Simulation summary

[DD-PBE0] K₂NaTa₃O₉ (P-3m1, trigonal): calculated smallest direct gap = 3.938 eV
[HSEsol] CsHgN₃O₆ (R3, rhombohedral), biaxial ε∥ = -3%, (0001) plane: calculated smallest direct gap = 3.688 eV
[GGA-PBEsol] NaLiCa₂Br₆ (R3, rhombohedral), lattice parameters set to NaLiCa₂Cl₆ values: calculated smallest direct gap = 4.997 eV
[LC-ωPBE+SOC] Pb₄GeSe₂Te₃ (I4mm, tetragonal), lattice parameters set to Pb₄SnSe₂Te₃ values: calculated smallest direct gap = 3.394 eV
[PBEsol+SOC] LaLuO3 (P3m1): calculated smallest direct gap = 4.247 eV; vs experimental value: LaLuO3 (perovskite, Pnma): optical gap = 5.6 eV
[GGA-PBEsol] Bi₂YS₄Cl (C2/m, monoclinic), under 0.5 GPa: calculated smallest direct gap = 1.806 eV
[HSE06] RbLiMoO4 (P31c), +1% biaxial strain in the (0001) plane, other dimensions held: calculated smallest direct gap = 6.259 eV, energy relative to the unstrained cell = 0.276 meV/atom, mean in-plane stress, positive in tension = 0.487 GPa
[GW (G0W0@PBEsol)] In7GaSe4S4 (P3m1), at 2 GPa: calculated smallest direct gap = 1.288 eV
[rVV10] C₈H₁₈N₄O₆ (P2₁/c, monoclinic), under 0.5 GPa: calculated smallest direct gap = 3.525 eV
[DD-PBE0] Se2S (P21), -1.2% biaxial strain in the (001) plane: calculated smallest direct gap = 2.548 eV
[GGA-PBEsol] silica (Ama2, orthorhombic): calculated smallest direct gap = 5.666 eV; vs experimental value: SiO2 (P42/mnm): optical gap = 8.75 eV (single crystal, 290 K, optical absorption threshold)
[HISS] Na₄TeO₅ (I4, tetragonal): calculated smallest direct gap = 4.731 eV
[GW (G0W0@HSE06)] Cs₂KHTe₂O₈ (C2/m, monoclinic): calculated smallest direct gap = 6.698 eV
[PBE0] MgHg5SeTe5 (P3m1): calculated smallest direct gap = 0.813 eV
[r²SCAN] Rb₂CaSe₂O₈ (R-3m, rhombohedral): calculated smallest direct gap = 4.570 eV
[HSE06] Cs₂AgCuBr₆ (I4/mmm, tetragonal) (remark: doubtful): calculated smallest direct gap = 0.474 eV
[PBE0] PbGeAs₂ (I-42d, tetragonal), under 2 GPa: calculated smallest direct gap = 0.851 eV
[DD-r²SCANH] C₂F₆Hg₂O₆Se₂ (P-1, triclinic), under 1.5 GPa: calculated smallest direct gap = 5.860 eV
[HSE06+D3] C₂H₆Zn (P2₁/c, monoclinic), under 1 GPa: calculated smallest direct gap = 5.664 eV
[HSE06] BAl₄AsSb₄ (Imm2, orthorhombic): calculated smallest direct gap = 0.508 eV
[r²SCAN] ordered Mg₀.₅Cd₀.₅S (P4/mmm, tetragonal), lattice parameters set to MgCdSe₂ values: calculated smallest direct gap = 1.521 eV
[HSE06+D3] Zn₃SiSe₂F₆ (P-3m1, trigonal), lattice parameters set to Zn₃SiS₂F₆ values: calculated smallest direct gap = 4.370 eV
[evGW0@r²SCAN] α-selenium dioxide, -3.6% [100] uniaxial strain: calculated smallest direct gap = 5.779 eV, median energy of the optical transitions = 9.276 eV
[r²SCAN] SrAu₂GeO₄ (I222, orthorhombic), -2% [010] uniaxial strain: calculated smallest direct gap = 1.314 eV